DFT results

BaFeNiAs2 (space group #119) by PBE → atomic volume 20.5 Å^3/atom
Sc5ZnGa2 (space group #166) by r2SCAN → atomic volume 19.9 Å^3/atom
NiThO3 (space group #221) by r²SCAN+U → atomic volume 11.3 Å^3/atom
Cs4Ge5Si4 (space group #107) by r2SCAN → atomic volume 36.5 Å^3/atom
Ta4RuB4 (space group #71) by PBE → atomic volume 11.7 Å^3/atom
Ta2NiSe (space group #129) by r²SCAN+rVV10 → atomic volume 16.9 Å^3/atom
LiBi2SbO6 (space group C2/c) by HSE06 → atomic volume 13.2 Å^3/atom
RbLuZnSe3 (space group Cmcm) by r2SCAN → atomic volume 28.0 Å^3/atom
BaLa2H6 (space group #139) by r2SCAN → atomic volume 16.7 Å^3/atom
RbNiFeF6 (space group #74) by r²SCAN+U → atomic volume 15.2 Å^3/atom
potassium oxide (K2O) (space group #74) by HSE06 → atomic volume 43.8 Å^3/atom [experimental value: K2O (Fm-3m): volume 22.22 Å³/atom (diffraction)]
Lu2NCl3 (space group #15) by PBE → atomic volume 23.4 Å^3/atom
Re2NiIr (space group #63) by r2SCAN → atomic volume 13.4 Å^3/atom
DyMgRhPb (space group #216) by r2SCAN → atomic volume 19.9 Å^3/atom
Mg4VO5 (space group #139) by r2SCAN → atomic volume 9.4 Å^3/atom
RbGaSb2 (space group #138) by r²SCAN+rVV10 → atomic volume 35.3 Å^3/atom
Li6CCl2 (space group #71) by r2SCAN → atomic volume 14.9 Å^3/atom
LaBiF8 (space group Cccm) by r2SCAN → atomic volume 18.5 Å^3/atom
magnesium cyanamide (MgCN2) (space group #58) by r2SCAN → atomic volume 10.5 Å^3/atom
SrMnO2 (space group #152) by r²SCAN+rVV10 → atomic volume 14.9 Å^3/atom
MgMnF4 (space group #14) by r²SCAN+U+rVV10 → atomic volume 11.8 Å^3/atom
chalcopyrite MgSnAs2 by PBE → atomic volume 28.6 Å^3/atom
manganese(III) phosphate (MnPO4) (space group #82) by r²SCAN+U → atomic volume 13.2 Å^3/atom
dithallium tritelluride (Tl2Te3) (space group #109) by r2SCAN → atomic volume 44.5 Å^3/atom [experimental value: Tl2Te3 (Cc): volume 32.91 Å³/atom (diffraction)]